Simulation summary

compound	symmetry	system	method	result	observed
NiSb2	Pnnm	+1.6% biaxial strain in the (010) plane	GGA-PBEsol	density of states within about 0.2 eV of the Fermi level 0.415 states/eV per atom; energy relative to the unstrained cell 6.299 meV/atom; mean in-plane stress, positive in tension 2.985 GPa	-
monoclinic ordered Mg0.5Cd0.5WO4	P2	-	r²SCAN	volume 12 Å³ per atom	-
Hf2Nb2CrN5	I4/mmm	-1.2% biaxial strain in the (001) plane	PET-OMat-S (machine-learned potential)	volume 11 Å³ per atom	-
hexagonal Fe3 Li2 O8 Te1	P63mc	-	GGA-PBEsol	density of states within about 0.4 eV of the Fermi level 0.558 states/eV per atom; spin polarisation near the Fermi level -31.06 %; largest spin moment on one atom 3.524 μB	-
rhombohedral La1 Na1 O2	R-3m	-	GGA-PBE	density 3.955 g/cm³; mean distance to the nearest neighbour 2.235 Å; lattice constant a 3.777 Å; lattice constant c 19.77 Å; mean distance from the Na site to its 2 nearest neighbours 2.160 Å	-
Re6SiGeC2	P4/mmm	-	GGA-PBE	energy of formation 0.5 eV per atom	-
Mg6ZnS7	R-3m	-	GGA-PBE	calculated smallest direct gap 2.227 eV	-
MnRuP2	P21/m	-3% biaxial strain in the (100) plane	GGA-PBEsol	longest distance from Mn to its first shell of neighbours 2.304 Å; strain normal to the (100) plane 2.484 %	-
HfO2	P42/nmc	-	GGA-PBE	volume 11 Å³ per atom	HfO2 (P21/c): volume 11.53 Å³/atom (diffraction)
trigonal Cu2 Pt1	P-3m1	at the lattice parameters of PtNi2	r²SCAN	calculated band gap 0.0 eV	-
trigonal Mo1 Re1 S2 Se2	P3m1	P = 3 GPa	PBE+D3(BJ)	calculated band gap 0.0 eV	-
wurtzite cadmium monosulfide	-	-	PET-MAD-S 1.6+D3(BJ) (machine-learned potential)	volume 25 Å³ per atom	volume 25.12 Å³/atom (diffraction)